First-principles data

C6H9BrN2S2 (space group C2/c) | optB88-vdW | calculated smallest direct gap: 2.215 eV
MgGeTl₂In₂O₈ (space group Cm) | GAM | calculated smallest direct gap: 1.110 eV
Sr₂Ca₂Bi₂Se (space group I4/mmm) | DFT-PBEsol | calculated smallest direct gap: 0.447 eV
AlInS₃ (space group R3m), lattice parameters set to AlInSe₃ values | HSE06+D3 | calculated smallest direct gap: 2.473 eV
Cs₂SeO₃ (space group P321) | GW (G0W0@r2SCAN) | calculated smallest direct gap: 6.667 eV
C₂H₇N₃O₂ (space group P1̄), under an applied pressure of 1 GPa | r2SCAN+D3(BJ) | calculated smallest direct gap: 3.983 eV
HfSn₂PtS₈ (space group P2/m) | SCAN | calculated smallest direct gap: 1.312 eV
KLiPb₂S₃ (space group Cm) | DFT (r2SCAN) | calculated smallest direct gap: 1.940 eV
C2H6Cl2STe (space group P21), on the lattice of C2H6Cl2SSe | HSEsol | calculated smallest direct gap: 3.424 eV
BaGe₂Te₃ (space group P3̄m1) | DFT (LDA) | calculated smallest direct gap: 0.998 eV
Pb₂ZrTiO₆ (space group P4/mmm) | AM05+U | calculated smallest direct gap: 2.030 eV
orthorhombic Ba₂In₂O₅, +2% uniaxial deformation along [010], cell otherwise fixed | hybrid DFT (HSE06) | calculated smallest direct gap: 2.152 eV [expt.: Ba2In2O5 (Ima2): optical gap 2.94 eV (at an unstated temperature, by diffuse reflectance spectroscopy, on a polycrystal)]
Ba₂LaTaO₆ (space group P2₁/c), (010) biaxial strain, ε = -1.2% | hybrid DFT (HSE06) | calculated smallest direct gap: 5.207 eV | energy relative to the unstrained cell: 3.547 meV/atom | mean in-plane stress, positive in tension: -2.814 GPa
Cs₂La₂TeSe₃ (space group P3m1), (112̄0) biaxial strain, ε = +2% | evGW0@r2SCAN | calculated smallest direct gap: 3.380 eV
InAlSe₃ (space group Cmc2₁), (010) biaxial strain, ε = -1.5% | rev-vdW-DF2 | calculated smallest direct gap: 1.124 eV
scheelite-type BaWO₄, +6.75% shear deformation between [001] and [110] | GLLB-SC | calculated smallest direct gap: 7.426 eV
triclinic Ag₂Mo₂O₇ | r2SCANh | calculated smallest direct gap: 3.177 eV [expt.: smallest direct gap 2.71 eV (diffuse reflectance)]
GaAl4N5 (space group I-4), +2% uniaxial strain along [110] | PBEsol+D3 | calculated smallest direct gap: 3.475 eV
GaAs5Se6Te3 (space group P3m1), +1.5% biaxial strain in the (0001) plane | HSE06+D3(BJ) | calculated smallest direct gap: 0.757 eV
InGaAl₈As₄P₆ (space group Pm) | hybrid DFT (HSE06) | calculated smallest direct gap: 2.108 eV | median energy of the optical transitions: 5.420 eV
SrTiO₃ (space group R3c) | hybrid DFT (HSE06) | calculated smallest direct gap: 3.555 eV [expt.: SrTiO3 (Pm-3m): smallest direct gap 3.74 eV (photoelectrolysis quantum efficiency)]
cubic antiperovskite Ca₃SnO, under an applied pressure of 1 GPa | r2SCAN50 | calculated smallest direct gap: 2.389 eV
C₃₂H₂₂Br₂O₂ (space group P1̄) | HISS | calculated smallest direct gap: 4.142 eV
C6H4Br2O2S (space group Pc) | MS0 | calculated smallest direct gap: 3.689 eV